DFT results

We ran DFT (PBEsol) on BaAg₂TiF₈ (P2/m) (+0.75% biaxial strain in the (100) plane) and found that its theoretical minimum direct band gap is 2.020 eV.

We ran DFT (r2SCAN) on LaPdGaN (P4/nmm) and found that its bulk resistivity at room temperature is 29.0 uOhm cm.

We ran hybrid DFT (HSE06) on Ga4AsP2Sb (I-4) and found that its mixing enthalpy with respect to I4̄2m Ga₄P₃Sb and I4̄2m Ga₄As₃Sb is -2.666 meV atom⁻¹ and its harmonic mean of the directional hole effective masses is 0.172 m0.

We ran HSE12s on LuRhPt (Imma) and found that its theoretical energy band gap is 0.00 eV.

When YNbO₄ (yttrium niobate) (P2/c) is calculated with HISS, the theoretical minimum direct band gap is 6.297 eV. Measurements on YNbO4 (C2/c) find a band gap of 4.4 eV (transmittance).

When FeBi2 (I4/mcm) is calculated with DFT (PBEsol), the net magnetization is 0.77 μ_B/atom.

When ordered Mg₀.₅Hg₀.₅SiSb₂ (I4̄) is calculated with MN15-L, the harmonic mean of the directional hole effective masses is 0.175 m0.

When Ca₃AgIn₂ (P4/mmm) is calculated with vdW-DF3-opt2, the theoretical energy band gap is 0.00 eV.

We ran DFT (LDA) on 3R-tungsten disulphide and found that its theoretical minimum direct band gap is 1.872 eV. Experiment gives it a smallest direct gap of 2.06 eV (3R, 77 K, A exciton transition energy, exciton binding not added).

When Ba3HfSn2O9 (P-3m1) is calculated with DFT (PBEsol), the Hill-averaged shear modulus G_H is 99.01 GPa, the VRH-averaged elastic modulus E is 246.2 GPa, the elastic tensor component C11 is 290.4 GPa, the elastic tensor component C12 is 92.64 GPa, the elastic tensor component C13 is 96.58 GPa and the elastic tensor component C33 is 284.5 GPa.

When LaZnSn₂Si (I4mm) (on the lattice of LaZnAl2Si) is calculated with DFT (r2SCAN), the near-Fermi-level density of states (DOS, window half-width ≈ 0.2 eV) is 0.404 states/eV per atom, the isotropically averaged Drude plasma energy is 5.033 eV, the basal-plane Drude plasma energy ħω_p is 5.308 eV, the ħω_p,c is 4.431 eV, the orientation-averaged ρλ product is 14.51 10⁻¹⁶ Ω m² and the basal-plane ρλ is 13.03 10⁻¹⁶ Ω m².

We ran rVV10 on ordered Sn₀.₅Si₀.₂₅Ge₀.₂₅O₂ (I4̄m2) and found that its enthalpy of formation is -1.91 eV atom⁻¹.

When TiZn₂Si (P4/mmm) (+2% biaxial strain in the (001) plane) is calculated with SOGGA, the near-Fermi-level density of states (DOS, window half-width ≈ 0.2 eV) is 0.300 states/eV per atom, the average electron speed at the Fermi level is 6.354 10⁵ m/s, the strain energy E_s is 8.863 meV atom⁻¹ and the mean in-plane stress σ_∥ (positive = tensile) is 5.222 GPa.

We ran DFT (r2SCAN) on Hf₂TiVN₂ (Pm) and found that its cell length a is 4.953 Å, its lattice parameter b is 3.074 Å, its c-axis length is 5.236 Å, its density is 10.08 g cm⁻³, its ⟨d_NN⟩ is 2.099 Å and its β (conventional cell) is 91.40 degrees.

When BaCaMg (Imma) is calculated with HSE12s, the theoretical energy band gap is 0.00 eV.

We ran DFT (PBEsol) on ordered AlP₀.₄As₀.₂Sb₀.₄ (R3m) (remark: without LO-TO splitting) and found that its highest optical phonon frequency at Γ is 437 cm-1.

When Hf₃Si₂ (P4/mbm) is calculated with revTPSS, the near-Fermi-level density of states (DOS, window half-width ≈ 0.2 eV) is 0.708 states/eV per atom.

When CuCrO₂ (cuprous chromite) (Cmcm) (at 6 GPa) is calculated with DFT (r2SCAN), the net magnetization is 0.00 μ_B/atom.

We ran SG4 on Na₂SnCl₄F₂ (C2/m) (remark: doubtful: it includes the strain energy of another functional's geometry) and found that its enthalpy of formation is -1.71 eV atom⁻¹.

We ran hybrid DFT (HSE06) on SrCo2Ga2 (I4/mmm) and found that its enthalpy of formation is 0.01 eV atom⁻¹.

We ran PET-OMat-S (machine-learned potential) on ordered CdS₀.₂₅Se₀.₇₅ (R3m) (-1% biaxial strain in the (0001) plane) and found that its strain energy E_s is 1.432 meV atom⁻¹ and its mean in-plane stress σ_∥ (positive = tensile) is -0.816 GPa.

We ran DFT (r2SCAN) on Tl2Ga2AlAs5 (R3m) and found that its near-Fermi-level density of states (DOS, window half-width ≈ 0.2 eV) is 0.026 states/eV per atom.

We ran hybrid DFT (HSE06) on Li₃VO₄ (lithium orthovanadate) (C2/m) and found that its cell volume per atom is 8.2 Å³ per atom. As measured, Li3VO4 (Pmn21) has a volume of 10.65 Å³/atom (diffraction).

When double perovskite strontium magnesium molybdate (I4/m) is calculated with HSE12, the theoretical minimum direct band gap is 4.092 eV. Experiment gives it a band gap of 2.7 eV (powder, diffuse reflectance).

We ran AM05 on Sc₂Se₂Te (Immm) (+1% biaxial strain in the (100) plane) and found that its strain energy E_s is 1.664 meV atom⁻¹ and its mean in-plane stress σ_∥ (positive = tensile) is 1.002 GPa.

We ran DFT (PBEsol) on BaMgTiSe₄ (P4/nbm) and found that its cell volume per atom is 30.1 Å³ per atom.

We ran PET-OMat-S (machine-learned potential) on CaTaIr (P4/nmm) and found that its enthalpy of formation is -0.43 eV atom⁻¹.

When Pd₂NiSi₆ (P3̄m1) is calculated with rSCAN, the cell volume per atom is 15.0 Å³ per atom.

We ran MACE-MPA-0 (machine-learned potential) on Y2PdGa (P4/mmm) and found that its bulk modulus is 78 GPa.

When rock-salt zinc(II) oxide (Fm3̄m) (-1% uniaxial strain along [001]) is calculated with HSE06+BSE, the BSE refractive index at 589 nm is 2.239. In the lab, unstrained ZnO (P63mc) shows a refractive index of 2.008 (298 K).

When TaNi3 (Pm-3m) is calculated with SevenNet-l3i5 (machine-learned potential) (remark: without LO-TO splitting), the highest optical phonon frequency at Γ is 259 cm-1.

When Pt₃Au₂Cu (P3̄m1) (-1.5% uniaxial strain along [1-100], other dimensions held) is calculated with EAM (force field), the frequency of the lowest Γ-point optical mode (negative values denote imaginary frequencies) is 30.78 cm-1.